Within PBE+U, Mn4Sb2Sn2O13 (space group P1) is found to have a net spin moment of 0.00 μB per atom.
Within LDA, delta1-MoN (remark: without LO-TO splitting) is found to have a highest phonon wavenumber at q = 0 (without LO–TO splitting) of 528 1/cm.
Experimentally, unstrained PbSe (Fm-3m) has a volume of 28.45 Å³/atom (120 K, diffraction). Within PET-MAD-S 1.6 (machine-learned potential), rock salt PbSe (space group Fm3̄m, #225) (-0.8% uniaxial strain parallel to [110]) is found to have a cell volume per atom of 29.5 Å³ per atom.
Within GFN1-xTB (tight binding), SnSi₇Ge₈ (space group Cm, #8) ((100)-plane biaxial strain: +2.4%, cell clamped out of plane) is found to have a harmonic average of the effective mass of holes over crystal directions of 0.189 m_0, a strain energy per atom of 13.98 meV/atom and a half-trace of the in-plane stress tensor (compression negative) of 3.665 GPa.
Within rev-vdW-DF2, Ga₂PCl (space group Pmn2₁, #31) is found to have an E_f of -0.43 eV per atom.
Measurements on CeO2 (cubic fluorite, Fm-3m) find a smallest direct gap of 3.27 eV (powder, UV-vis absorption). Within PBEsol, CeO2 (space group P42/mnm) is found to have a computed lowest direct bandgap of 2.223 eV.
Within RPBE, Hf₂Mg₄SiGeN₈ (space group P1, #1) is found to have an effective mass of electrons of 0.33 m_0.
Within PBEsol, SnHfZn₂O₆ (space group R3, #146) (+2.4% (112̄0) biaxial strain) is found to have a computed lowest direct bandgap of 2.420 eV.
Fe₂PCl (space group P4mm, #99) was studied in rev-vdW-DF2, where its net spin moment equals 1.06 μB per atom.
Co₄GeSi₃ (space group R3, #146) (+1.5% (0001) biaxial strain) was studied in HSEsol, where its computed E_gap equals 0.00 eV.
ZrSiO4 (space group P21) was studied in LDA, where its computed lowest direct bandgap equals 2.325 eV.
Within WC, phosgenite-type Pb₂CO₃Br₂ (pressurized to 7.5 GPa) is found to have a harmonic average of the effective mass of holes over crystal directions of 0.661 m_0.
As measured, SiC (β (cubic, 3C), F-43m) at ambient pressure has a band gap of 2.3 eV. Within LDA, beta-SiC (pressurized to 7.5 GPa) is found to have a computed E_gap of 1.33 eV.
SnSi₄C₅ (space group R3m, #160) (+1% (0001) biaxial strain) was studied in PBE, where its lattice strain Δd/d_0 of the (0001) planes equals -0.230 %.
GaIn₃Cd₂O₈ (space group R3̄m, #166) was studied in HSE06@PBE, where its computed lowest direct bandgap equals 2.369 eV.
Within GLLB-SC, Hf₂SrBaO₆ (space group Imm2, #44) (pressurized to 20 GPa) is found to have an effective mass of electrons of 0.65 m_0.
Within r2SCAN, Al₆ZnHg (space group P4/mmm, #123) (-1.2% (110) biaxial strain) (remark: doubtful) is found to have a strain energy per atom of 2.764 meV/atom.
Within PBE, Ti₄C₃N (space group R3̄m, #166) (in the Hf₄C₃N lattice) is found to have an electronic DOS in a window of about ±0.2 eV centered on the Fermi energy of 0.241 states/eV per atom.
Within PBE0@PBE, Ge3Si3N8 (space group P31c) (+3% biaxial strain in the (0001) plane) is found to have a computed E_gap of 5.07 eV.
InF₃ (space group Pm3̄m, #221) (-3.6% (001) biaxial strain) was studied in r2SCAN (remark: doubtful), where its harmonic average of the effective mass of holes over crystal directions equals 0.885 m_0.
MoCrCaO₆ (space group P312, #149) (in the CaTiMoO₆ lattice) was studied in PBEsol, where its mean nearest-neighbor separation equals 1.961 Å and its Cr-site bond length averaged over the 6 nearest neighbours equals 1.904 Å.
Within SevenNet-l3i5 (machine-learned potential), ZrHf₃O₈ (space group Pmm2, #25) (+3% uniaxial strain parallel to [010]) is found to have a strain energy per atom of 6.042 meV/atom and a uniaxial stress σ (positive in tension) of 5.646 GPa.
CdMg₂O₃ (space group P3̄m1, #164) was studied in MACE-MPA-0 (machine-learned potential), where its E_f equals -2.23 eV per atom.
Within PBE, VO (space group I4/mmm, #139) ([110]–[001] shear strain: +3.6%) is found to have an electronic DOS in a window of about ±0.4 eV centered on the Fermi energy of 0.534 states/eV per atom, a highest spin magnetic moment among all atomic sites of 2.007 Bohr magnetons, a strain energy per atom of -0.421 meV/atom and a stress in shear of -0.336 GPa.
Within HSE06@PBE, YLaO₃ (space group Pnma, #62) (remark: doubtful) is found to have a computed E_gap of 7.03 eV.
SnMgO₂ (space group R3̄m, #166) was studied in PBEsol, where its E_f equals -1.73 eV per atom.
A nanosheet of PbPS₃ (in the SnPS₃ lattice) was studied in HSE06@PBE, where its computed lowest direct bandgap equals 3.044 eV.
Within PBE+U, RbCrTe2O8 (space group P321) is found to have a unit-cell parameter a of 5.750 Å and a c-axis lattice parameter of 8.143 Å.
ReVNb₂ (space group P2/m, #10) was studied in PET-OMat-S (machine-learned potential), where its bulk modulus K equals 219 GPa.
Pd₃PtGe₂Si₂ (space group Pm, #6) (pressurized to 6 GPa) was studied in r2SCAN, where its unit-cell parameter a equals 5.611 Å, its lattice parameter b equals 3.518 Å, its c-axis lattice parameter equals 6.091 Å, its D_calc equals 9.885 g/cm³, its mean nearest-neighbor separation equals 2.435 Å and its shortest Pt–X distance (X in the first shell) equals 2.396 Å.
ZrVAl6 (space group P4/mmm) was studied in MACE-MPA-0 (machine-learned potential), where its cell volume per atom equals 15.9 Å³ per atom.
Experimentally, Ba3Al2Si2 (Immm) has a volume of 29.86 Å³/atom (diffraction). Within PBEsol, Ba3Al2Si2 (space group Immm) is found to have a cell volume per atom of 30.4 Å³ per atom.